{"formula": "ordered Sn0.125Si0.875", "sg": "R3m, #160", "case": "(0001)-plane biaxial strain: +2%", "xc": "GFN1-xTB (tight binding)", "atomic volume [Å³/atom]": 23.7}
{"formula": "NbPtSSe3", "sg": "P3m1, #156", "xc": "PBEsol+D3(BJ)-ATM", "DOS within ~0.2 eV of EF [states/eV per atom]": 0.507}
{"formula": "FeCoNiPt", "sg": "P4/mmm", "xc": "MACE-MPA-0 (machine-learned potential)", "remark": "without LO-TO splitting", "highest-frequency Γ mode without LO–TO splitting [cm-1]": 239}
{"formula": "ordered Sn0.25Si0.25Ge0.5", "sg": "P3m1, #156", "case": "(0001)-plane biaxial strain: +0.8%", "xc": "PBE", "theoretical band gap [eV]": 0.00}
{"formula": "GaGeSbSe4", "sg": "I-4m2, #119", "case": "3 GPa", "xc": "LDA", "change in cell volume [%]": -4.188}
{"formula": "Nb4CN3", "sg": "P3m1", "xc": "WC", "DOS within ~0.2 eV of EF [states/eV per atom]": 0.401}
{"formula": "Sr2MgB2Se6", "sg": "C2/m, #12", "xc": "PBEsol", "mass per unit volume [g/cc]": 4.411, "average nearest-neighbor distance ⟨dNN⟩ [angstrom]": 2.218, "lattice parameter a [angstrom]": 11.54, "lattice parameter b [angstrom]": 6.667, "c-axis length [angstrom]": 7.696, "angle β between the conventional lattice vectors a and c [deg]": 117.9}
{"formula": "ordered Na0.5Li0.5TaO3", "sg": "R3, #146", "xc": "PBEsol", "remark": "doubtful", "theoretical band gap [eV]": 3.44}
{"formula": "Cs2AuInI6", "sg": "Pmn2_1, #31", "xc": "PBE", "atomic volume [Å³/atom]": 46.6}
{"formula": "ZrSi2N4", "sg": "R3m, #160", "xc": "HSE06", "theoretical band gap [eV]": 3.33}
{"formula": "SrSe", "sg": "Fm-3m", "case": "on the lattice of SrTe", "xc": "r2SCAN", "G_VRH [GPa]": 17.28, "E_VRH [GPa]": 38.57, "elastic tensor component C11 [GPa]": 33.36, "elastic tensor component C12 [GPa]": 8.45, "elastic tensor component C44 [GPa]": 21.51}
{"formula": "indium monosulfide", "sg": "P-6m2, #187", "case": "same cell size and shape as InSe", "xc": "SevenNet-0+D3(BJ) (machine-learned potential)", "remark": "without LO-TO splitting", "highest-frequency Γ mode without LO–TO splitting [cm-1]": 279, "observed": "unstrained InS (Pnnm): highest zone-centre phonon 317.6 cm⁻¹ (single crystal, 300 K, Raman scattering)"}
{"formula": "SrCaFeTaO6", "sg": "F-43m", "xc": "r2SCAN", "maximum site-projected spin moment [μ_B]": 4.142}
{"formula": "RuPtNiSi6", "sg": "P3m1, #156", "xc": "MACE-MPA-0 (machine-learned potential)", "ΔEf [eV/atom]": -0.37}
{"formula": "Co2Al9", "sg": "P2_1/c, #14", "xc": "PBE", "mean bond length between the Co site and its 9 nearest neighbours [angstrom]": 2.466}
{"formula": "LuV4Fe4Al4", "sg": "I4/mmm, #139", "xc": "PBE", "atomic volume [Å³/atom]": 14.0}
{"formula": "antiperovskite Cr3GaN", "xc": "PBE", "ΔEf [eV/atom]": -0.24}
{"formula": "ordered Sn0.5Si0.5", "sg": "Pmma, #51", "xc": "LAK", "atomic volume [Å³/atom]": 28.1}
{"formula": "PbHgTe2", "sg": "R-3m, #166", "xc": "MACE-MPA-0 (machine-learned potential)", "elastic tensor component C11 [GPa]": 43.92, "elastic tensor component C12 [GPa]": 44.63, "elastic tensor component C13 [GPa]": 32.19, "elastic tensor component C33 [GPa]": 55.76, "elastic tensor component C44 [GPa]": -4.98}
{"formula": "Ge2NCl", "case": "sheet", "xc": "SCAN", "theoretical minimum direct energy gap [eV]": 1.364}
{"formula": "ordered In0.25Al0.75P0.5As0.5", "sg": "Pm, #6", "xc": "PBE", "remark": "without LO-TO splitting", "highest-frequency Γ mode without LO–TO splitting [cm-1]": 387}
{"formula": "ZrNbCSi", "sg": "R3m", "xc": "SevenNet-l3i5 (machine-learned potential)", "compression modulus [GPa]": 169}
{"formula": "beta-tin selenide", "sg": "Cmcm, #63", "case": "under uniaxial strain of -1% in the [100] direction", "xc": "rev-vdW-DF2", "longest Se–neighbour distance in the first coordination sphere [angstrom]": 3.018, "⟨ε⊥⟩ [%]": 0.308}
{"formula": "Ba3Zr2TiO9", "sg": "P4/mmm, #123", "xc": "SevenNet-0 (machine-learned potential)", "ΔEf [eV/atom]": -3.21}